First-principles data

Within r2SCAN, L12 ScAl3 (space group Pm-3m, #221) is found to have a shear elastic modulus of 80 GPa and a tensile modulus of 188 GPa. Experiment gives it a shear modulus of 68.4 GPa (polycrystal, ultrasonic pulse echo) and a Young's modulus of 166 GPa (295 K).
MgHg3S4 (space group I-42m, #121) (temperature: 300) was studied in Boltzmann equation in r2SCAN, where its orientationally averaged κ_lat at room temperature from r2SCAN equals 0.561 W/mK, its minimum principal component of κph(300 K) from the BTE at the r²SCAN level equals 0.51 W/mK, its κL,max/κL,min at room temperature (r2SCAN, BTE) equals 1.14, its mean phonon Γ/ω at room temperature (r2SCAN BTE) equals 6.95 % and its Wigner coherence term as a fraction of the total lattice thermal conductivity at room temperature (r2SCAN, Boltzmann transport) equals 28.03 %.
K2Cd3GeAs4 (space group Ibam, #72) was studied in r2SCAN, where its total magnetic moment per atom equals 0.00 Bohr magnetons per atom.
Within a fit to the RPA's screening (on r2SCAN's bands), SbSe2 (space group C2/m, #12) is found to have a screening parameter of 1.17 Å⁻¹.
Ho4Rh7Ge6 (space group Im-3m, #229) was studied in r2SCAN, where its resistivity ρ at 300 K equals 51.4 uOhm cm.
Within r2SCAN, Y2Te3 (space group Fddd, #70) is found to have a theoretical Kane energy EP of the lowest direct interband transition of 0.00 eV.
Pd3Ag (space group Cmmm, #65) was studied in r2SCAN, where its E_f equals -0.03 eV atom⁻¹.
Na3V3O8 (space group P-3, #147) was studied in r2SCAN+U, where its total magnetic moment per atom equals 0.00 Bohr magnetons per atom.